DFT results

Sr2MnO2Cl2 in I4/mmm; r2SCAN+rVV10; calculated direct gap Eg^dir 1.83 eV
Na5NbO5 in C2/c; HSE06 hybrid DFT; calculated direct gap Eg^dir 4.18 eV
Rb2NaInP2 in Ibam; HSE06 hybrid DFT; calculated direct gap Eg^dir 1.76 eV; theoretical density 3.50 g cm⁻³; formation energy ΔEcp relative to the most competing phases -73 meV atom⁻¹
YMoN2I2 in P2_1/m; HSE06 hybrid DFT; calculated direct gap Eg^dir 1.11 eV
Na2AgCl3 in I4/mmm; HSE06 hybrid DFT; calculated direct gap Eg^dir 5.30 eV
Li2CoBr2Cl2 in Pm; r2SCAN+rVV10; calculated direct gap Eg^dir 1.69 eV
NaAgI2 in I-42d; HSE06 hybrid DFT; calculated direct gap Eg^dir 3.50 eV
BaMg2N2 in P-3m1; HSE06 hybrid DFT; calculated direct gap Eg^dir 2.29 eV
SrAl2Se4 in I422; HSEsol; calculated direct gap Eg^dir 4.07 eV; theoretical density 4.17 g cm⁻³; formation energy ΔEcp relative to the most competing phases 17 meV atom⁻¹
Zn2Se2·5H2O in C2; r2SCAN+D4; calculated direct gap Eg^dir 2.81 eV
CsLu(SO4)2 in P-3m1; r2SCAN meta-GGA; calculated direct gap Eg^dir 6.30 eV
PbLu2F8 in P2_1/m; HSE06 hybrid DFT; calculated direct gap Eg^dir 7.25 eV; calculated E_gap with SO coupling 6.59 eV; theoretical density 7.94 g cm⁻³; formation energy ΔEcp relative to the most competing phases 5 meV atom⁻¹
Na4NbS2F3 in R3m; HSE06+D3; calculated direct gap Eg^dir 2.25 eV; theoretical density 3.65 g cm⁻³; formation energy ΔEcp relative to the most competing phases 20 meV atom⁻¹
Na2BiO2Cl in P-1; HSE06+D3; calculated direct gap Eg^dir 3.12 eV; theoretical density 5.17 g cm⁻³
bismuth copper oxytelluride in P4/nmm; HSE06 hybrid DFT; calculated direct gap Eg^dir 0.80 eV
LaAuO2(SeO4) in C2/m; HSE06 hybrid DFT; calculated direct gap Eg^dir 3.58 eV
metatelluric acid in P2_1/c; HSE06 hybrid DFT; calculated direct gap Eg^dir 3.69 eV
Cs4MgI6 in Im-3m; HSE06 hybrid DFT; calculated direct gap Eg^dir 4.45 eV
Cs2PdI4Br2 in I4/mmm; HSE06 hybrid DFT; calculated direct gap Eg^dir 0.69 eV
CuSe2Cl in I212121; HSE06 hybrid DFT; calculated direct gap Eg^dir 1.68 eV; vs expt.: CuSe2Cl (P21/c): optical gap 1.6 eV (single crystal, 298 K, spectral reflectance)
β-molybdic oxide in P2_1/c; r2SCAN meta-GGA; calculated direct gap Eg^dir 2.15 eV; vs expt.: MoO3 (orthorhombic alpha-MoO3, Pnma): smallest direct gap 3.2 eV (nanostructure, diffuse reflectance spectroscopy)
TiVF6 in Fm-3m; HSE06 hybrid DFT; calculated direct gap Eg^dir 1.31 eV
MgBe2(PO4)2 in P-4; HSE06 hybrid DFT; calculated direct gap Eg^dir 7.89 eV; theoretical density 2.70 g cm⁻³; formation energy ΔEcp relative to the most competing phases 45 meV atom⁻¹
ZrSnS3 in Pnma; HSE06 hybrid DFT; calculated direct gap Eg^dir 1.52 eV; calculated E_gap with SO coupling 1.52 eV; vs expt.: band gap 1.21 eV (powder, optical measurement)
potassium molybdate(VI) in I4_1/a; HSE06 hybrid DFT; calculated direct gap Eg^dir 6.11 eV
Y2MgGeO6 in Pmc2_1; HSE06 hybrid DFT; calculated direct gap Eg^dir 4.52 eV
N2IO6Br in P1; HSE06 hybrid DFT; calculated direct gap Eg^dir 2.98 eV
AuTeCl in P-3; HSE06 hybrid DFT; calculated direct gap Eg^dir 1.56 eV
ytterbium oxide bromide in P4/nmm; r2SCAN+rVV10; calculated direct gap Eg^dir 0.28 eV
double perovskite Cs2CuInBr6; HSE06 hybrid DFT; calculated direct gap Eg^dir 0.48 eV
SbO2F in Pnma; HSE06 hybrid DFT; calculated direct gap Eg^dir 3.34 eV
NaLiSiO3 in P2_1; r2SCAN meta-GGA; calculated direct gap Eg^dir 5.55 eV